Simulation summary

helvite (Mn₄Be₃Si₃O₁₂S) was studied in PBEsol, Reuss's bound at 300 K, on the crystal relaxed again in that, where its bulk elastic modulus equals 114 GPa. When Mn4Be3Si3O12S (P-43n) is measured, the bulk modulus is 111 GPa (helvite, single crystal, single-crystal compression).

Be₂C (Fm3̄m) was studied in vdW-DF3-opt2, where its bulk elastic modulus equals 205 GPa.

Within revPBE, antifluorite SnMg₂ (Fm3̄m) is found to have a bulk elastic modulus of 39 GPa. In experiments on it, the bulk modulus is 41.3 GPa (Voigt average from measured stiffnesses).

Within RPA, wolframite-type WMgO₄ (P2/c) (r²SCAN-relaxed geometry) is found to have a bulk elastic modulus of 151 GPa. Experimentally, it has a bulk modulus of 160 GPa (wolframite, powder, high-pressure x-ray diffraction).

α-BeH₂ (Ibam) was studied in r2SCAN+D4, where its bulk elastic modulus equals 28 GPa.

Within vdW-DF2, terbium iron garnet (Fe₅Tb₃O₁₂) is found to have a bulk elastic modulus of 139 GPa.

Within PBE+D3, dolomite CaMg(CO3)2 (R-3) is found to have a bulk elastic modulus of 94 GPa. As measured, it has a bulk modulus of 94 GPa (single crystal, single-crystal X-ray compression).

Within revPBE, Reuss's bound, as under hydrostatic pressure, rutile GeO₂ is found to have a bulk elastic modulus of 177 GPa. Experimentally, GeO2 (P42/mnm) has a bulk modulus of 258 GPa (argutite, isothermal).

c-BN was studied in HSEsol, where its bulk elastic modulus equals 413 GPa. In experiments on it, the bulk modulus is 369 GPa (cubic).

CoFe2O4 (Imma) was studied in BLYP, where its bulk elastic modulus equals 166 GPa. In experiments on CoFe2O4 (Fd-3m), the bulk modulus is 185.7 GPa (single crystal, from measured single-crystal elastic constants).

Within BEEF-vdW, InSb-I is found to have a bulk elastic modulus of 34 GPa. In experiments on InSb (F-43m), the bulk modulus is 45.6 GPa (zincblende, ultrasonic).

AlTa₄C₃ MAX phase was studied in HSEsol, where its bulk elastic modulus equals 263 GPa. As measured, it has a bulk modulus of 261 GPa (high-pressure X-ray diffraction).

wurtzite AlN (P6₃mc) was studied in vdW-DF3-opt2, where its bulk elastic modulus equals 199 GPa. Experimentally, it has a bulk modulus of 208 GPa (wurtzite, powder, high-pressure XRD).

NaNO₂ (Imm2) was studied in vdW-DF-cx, where its bulk elastic modulus equals 24 GPa. Experimentally, it has a bulk modulus of 21.9 GPa (single crystal, X-ray diffraction in a diamond anvil cell).

ε-FeSi (P213) was studied in r2SCAN+rVV10, where its bulk elastic modulus equals 202 GPa. When it is measured, the bulk modulus is 168.9 GPa (ultrasonic interferometry with synchrotron X-rays).

MAX-phase V₂GeC was studied in r2SCAN+rVV10, where its bulk elastic modulus equals 202 GPa. In experiments on it, the bulk modulus is 165 GPa (MAX phase).

Within revTPSS, zinc blende BP is found to have a bulk elastic modulus of 165 GPa. In experiments on BP (F-43m), the bulk modulus is 172 GPa.

Within r2SCAN+rVV10, Reuss's bound, as under hydrostatic pressure, FeCaSi₂O₆ (C2/c) is found to have a bulk elastic modulus of 121 GPa. As measured, it has a bulk modulus of 120 GPa (hedenbergite, single crystal, 298 K, adiabatic).

Within rVV10, CuCa₂O₃ (Immm) is found to have a bulk elastic modulus of 115 GPa.

eta-Ni₃Ti (P6₃/mmc) was studied in rev-vdW-DF2, where its bulk elastic modulus equals 202 GPa.

L12 Rh₃Zr was studied in revPBE+D3, where its bulk elastic modulus equals 238 GPa.

rock salt PbTe was studied in OFR2, where its bulk elastic modulus equals 45 GPa. In the lab, it shows a bulk modulus of 39.8 GPa.

Within PBEsol, Cu (Fm-3m) is found to have a bulk elastic modulus of 169 GPa. In experiments on it, the bulk modulus is 139 GPa (fcc, synchrotron powder XRD under pressure).

NaSi₃BO₈ (P1̄) was studied in r2SCAN, where its bulk elastic modulus equals 76 GPa. Measurements on NaSi3BO8 (P-1) find a bulk modulus of 68.7 GPa (triclinic feldspar, B ordered in T1o, high-pressure powder X-ray diffraction).